Computed values

## fcc Ir, at a pressure of 5 GPa
MEAM (force field) results
volume: 14.0 Å3/atom
observed: Ir (Fm-3m) at ambient pressure: volume = 14.15 Å³/atom (diffraction)

## rock-salt BaS [Fm-3m], at 0.5 GPa
r2SCAN results
melting temperature: 2450 K
observed: BaS (Fm-3m) at ambient pressure: melting point = 2502 K

## In2AlAs3 [P3m1]
HSE06+D3(BJ) results
calculated energy band gap: 0.76 eV

## Hg6STe5 [#8]
Stillinger-Weber (force field) results
volume: 32.1 Å3/atom

## ScLuIn2O6 [#121]
PBE results
electron band mass: 0.37 m_0

## tetragonal PbTiO3, +0.5% biaxial strain parallel to (001)
revTPSS results
calculated smallest direct gap: 2.176 eV

## MgSc2PbO6 [#44]
SevenNet-l3i5+D3(BJ) (machine-learned potential) results
volume: 12.3 Å3/atom

## B1 LaTe, +1.5% biaxial strain parallel to (110)
PET-OMat-S (machine-learned potential) results
volume: 34.6 Å3/atom
observed: unstrained LaTe (Fm-3m): volume = 33.32 Å³/atom (diffraction)

## Hf3Nb2Mo3N8 [#6], [100] axis strained uniaxially by -1.5%
PBEsol results
D(E) averaged from about 0.4 eV below to about 0.4 eV above E_F: 0.370 states/eV per atom
E_strained − E_unstrained: 2.995 meV per atom
uniaxial tensile stress (negative in compression): -5.917 GPa

## ordered Si0.5Ge0.5 [#40], sheared by +4.5% between the [001] and [010] axes
PBE results
calculated energy band gap: 0.19 eV
observed: Si0.5Ge0.5 (alloy, amorphous): optical gap = 1.43 eV (film, hydrogenated a-Si,Ge:H, about 50 at.% Ge, magnetron sputtered, Tauc plot)

## ordered Ge0.75Si0.25O2 [#148], cell parameters taken from Sn3SiO8
PBE results
calculated energy band gap: 0.00 eV

## Mg4SnSiO8 [#216]
rigid-ion Morse (force field) results
longitudinal wave speed c_L in a polycrystal: 7.429 km/s
polycrystalline shear wave velocity: 3.749 km/s
elastic-constant Debye temperature T_D: 566.6 K

## NiS [P42/mmc]
PET-OMAD-S (machine-learned potential) results
remark: without LO-TO splitting
highest optical phonon frequency at Γ: 423 1/cm
observed: NiS (R3m): highest zone-centre phonon = 370 cm⁻¹ (Raman)

## Sr [#194]
revTPSS results
volume: 54.5 Å3/atom
observed: Sr (Fm-3m): volume = 56.32 Å³/atom (diffraction)

## SrCuOS [Pm], -3% uniaxial strain along [100]
RPBE results
D(E) averaged from about 0.2 eV below to about 0.2 eV above E_F: 0.364 states/eV per atom

## ordered Sn0.3125Si0.6875 [#6]
PBE results
volume: 24.7 Å3/atom